Computed values

[r2SCAN+D4] Ba5B3O9F (Pnma, orthorhombic): formation energy = -3.17 eV atom⁻¹
[r2SCAN+D4] CdSb (Pbca, orthorhombic): bulk modulus B = 48 GPa
[PBEsol] VNa3B6O13 (P212121, orthorhombic): formation energy = -2.43 eV atom⁻¹
[SCAN] Sn3HgCs2S8 (P212121, orthorhombic): cell parameter a = 7.739 Å, b-axis lattice constant = 12.602 Å, c-axis lattice parameter = 18.094 Å [lab value: a = 7.667, b = 12.341, c = 17.901 Å (293 K, diffraction, on the paper's own axes)]
[r²SCAN] L12 Al3Sc (Pm-3m, cubic): E_coh = 4.18 eV atom⁻¹
[HSEsol] Ir3La (R-3m, rhombohedral): total magnetic moment per atom = 0.00 μB per atom
[rVV10] LaTe3 (Cmcm, orthorhombic): cell parameter a = 4.485 Å, b-axis lattice constant = 26.866 Å, c-axis lattice parameter = 4.485 Å [lab value: a = 4.392, b = 26.245, c = 4.417 Å (powder XRD, on the paper's own axes)]
[HSE06+D3] GdB6 (Pm-3m, cubic): cell parameter a = 4.055 Å [lab value: a = 4.12 Å (D2_1 (CaB6 type))]
[HSE06] Cr2CdSe4 spinel, crystal structure from r2SCAN with D4 dispersion (remark: on the structure from r²SCAN+D4, of the electrons alone, at long wavelengths): refractive index = 2.96, birefringence Δn = 0.000 [lab value: refractive index = 3.02 (spinel, 298 K)]
[rVV10] KAg2PS4 (I-42m): formation energy = -0.52 eV atom⁻¹
[HSE06] CdP4 (P21/c, monoclinic): volume per atom = 20.7 A^3/atom [lab value: volume = 20.67 Å³/atom (diffraction)]
[r2SCAN+U, at 300 K with vibrations] cubic Co3O4: volume per atom = 9.6 A^3/atom [lab value: volume = 9.43 Å³/atom (301 K, diffraction)]
[B3LYP] α-MgH2 (P42/mnm, tetragonal): calculated energy gap = 5.60 eV
[evGW0] KYTe2O6 (Pnma, orthorhombic), geometry: r2SCAN: calculated energy gap = 5.55 eV
[HSE06] PtCaO3 (Cmcm, orthorhombic): polycrystalline shear modulus G = 82.7 GPa, polycrystalline elastic modulus E = 214 GPa, effective isotropic Poisson ratio = 0.291, C11 = 392 GPa, C12 = 96.9 GPa, C13 = 63.3 GPa
[PBEsol] VLaI5O16 (P21/c, monoclinic): volume per atom = 15.0 A^3/atom [lab value: volume = 15.52 Å³/atom (293 K, diffraction)]
[PBE+D3] Heusler SnMnNi2 (Fm-3m, cubic): cell parameter a = 5.991 Å [lab value: a = 6.052 Å]
[HSE06] CsCl-type TlCl, at the r2SCAN+rVV10 geometry (remark: on the structure from r²SCAN+rVV10, of the electrons alone, at long wavelengths): refractive index = 2.23, birefringence Δn = 0.000 [lab value: refractive index = 2.193 (single crystal)]
[r2SCAN0] InZr2C MAX phase (P63/mmc, hexagonal): bulk modulus B = 135 GPa [lab value: bulk modulus = 127 GPa (211 MAX phase, hexagonal, powder, high-pressure XRD in DAC)]
[B3LYP] ZnTm (Pm-3m, cubic): volume per atom = 22.4 A^3/atom [lab value: volume = 21.70 Å³/atom (diffraction)]
[HSE06+D3] cubic TaYBa2O6: electronic contribution to the dielectric constant = 4.07
[rVV10] half-Heusler PtYSb: formation energy = -1.15 eV atom⁻¹
[r2SCAN+D3] C (Fd-3m) (remark: without LO-TO splitting): maximum zone-center phonon frequency (no LO-TO splitting) = 1332 cm⁻¹ [lab value: highest zone-centre phonon = 1332 cm⁻¹ (diamond, single crystal, Raman)]
[r2SCAN+D4] Gd2Ba3P4S16 (Pbcn, orthorhombic): volume per atom = 25.0 A^3/atom [lab value: volume = 24.87 Å³/atom (293 K, diffraction)]
[RPBE] alpha-Mg2SiO4: C33 = 280 GPa, C44 = 68.5 GPa, C66 = 53.5 GPa
[optB86b-vdW] rutile CrO2: calculated energy gap = 0.00 eV
[PBEsol, Reuss's bound, as under hydrostatic pressure] rhodochrosite (MnCO3): bulk modulus B = 103 GPa [lab value: bulk modulus = 114 GPa (rhodochrosite)]
[r²SCAN] fluorite CdF2 (Fm-3m): polycrystalline shear modulus G = 34.5 GPa, polycrystalline elastic modulus E = 94.0 GPa, effective isotropic Poisson ratio = 0.361, C11 = 191 GPa, C12 = 74.2 GPa, C13 = 74.2 GPa [lab value: shear modulus = 32.62 GPa (fluorite, 295 K, Hill average of single-crystal constants, ultrasonic pulse), Poisson's ratio = 0.36 (fluorite, 295 K, Hill average of single-crystal constants, ultrasonic pulse), C11 = 184 GPa (cubic), C12 = 66.74 GPa (fluorite, single crystal, 300 K, ultrasonic)]
[PBE+D3] Sn2ZnNa2S6 (Fdd2, orthorhombic): calculated energy gap = 1.74 eV [lab value: band gap = 2.71 eV (orthorhombic)]
[r2SCAN+rVV10] heazlewoodite (Ni3S2): E_coh = 4.62 eV atom⁻¹ [lab value: cohesive energy = 4.3 eV per atom]
[r2SCAN+rVV10] K4GeP4S12 (C2/c, monoclinic): cell parameter a = 11.992 Å, b-axis lattice constant = 7.764 Å, c-axis lattice parameter = 23.176 Å, β angle = 99.81 °
[r²SCAN] ZnHo2BaO5 (Pnma, orthorhombic), at the r2SCAN+rVV10 geometry: electronic contribution to the dielectric constant = 4.22